1. Ag1 Al1 Mg1 Ni1 in No. 216: EAM (force field) C11 76.06 GPa, C12 91.55 GPa, C44 30.68 GPa
2. Al2 Cu2 S2 Se1 Te1 in No. 1: mTASK m<sub>e</sub>* 0.31 m_e
3. chalcopyrite BeSiN2 in I-42d, +0.75% biaxial strain in the (100) plane: r²SCAN volume 8.4 A^3/atom [measured: unstrained BeSiN2 (Pna21): volume 8.36 Å³/atom (diffraction)]
4. Ta3P5 in Cmcm, +1.5% biaxial strain in the (010) plane: HISS+SOC computed bandgap energy 0.00 eV
5. Ca1 Sc2 Te3 in No. 164: HSE lowest zone-centre optic mode frequency (negative when imaginary) 82.28 cm⁻¹
6. As1 I1 Li6 O5 in No. 216: r²SCAN density ρ 3.436 g cm⁻³, ⟨d<sub>NN</sub>⟩ 1.955 angstrom, cell parameter a 8.551 angstrom
7. Ba1 Ga2 Ge1 Mn1 in No. 123, biaxially strained by +1.2% in the (100) plane: AM05 volume 20.7 A^3/atom
8. Hf5 Se1 in No. 12, keeping the Hf<sub>5</sub>Te lattice: r²SCAN lowest zone-centre optic mode frequency (negative when imaginary) 49.96 cm⁻¹
9. Sc3CoIn2 in P4/mmm: BEEF-vdW lowest zone-centre optic mode frequency (negative when imaginary) 72.00 cm⁻¹
10. Cd1 S2 Se2 Zn3 in No. 8: HSE highest Γ-point phonon frequency of the simulation cell 303.2 cm⁻¹, mixing energy relative to Cd<sub>2</sub>SSe and Zn<sub>2</sub>SSe in the Cm structure 8.422 meV/atom
11. Cu2 Ge4 Mo1 Ti1 in No. 99: PET-OMat-S (machine-learned potential) bulk modulus K 123 GPa
12. TaB2 in Pmmn: BEEF-vdW (remark: without LO-TO splitting) highest-frequency Γ mode without LO–TO splitting 712 cm⁻¹
13. Pb4SnTe5 in Immm: GGA-PBEsol volume 33.0 A^3/atom
14. La3CuN3 in P4/mmm: PET-OMat-S (machine-learned potential) formation energy from the elements -1.16 eV per atom
15. ordered Ba<sub>0.75</sub>Sr<sub>0.25</sub>Mg in No. 229: GGA-PBEsol density ρ 3.243 g cm⁻³, ⟨d<sub>NN</sub>⟩ 3.675 angstrom, cell parameter a 8.486 angstrom, average nearest-neighbor distance around Ba (CN = 8) 3.675 angstrom, average nearest-neighbor distance around Sr (CN = 8) 3.675 angstrom
16. YSi2TaSe8 in I-4m2: GGA-PBEsol (remark: doubtful: the gap is so narrow that the bands may be inverted) m<sub>h</sub>* (harmonic average over directions) 0.876 m_e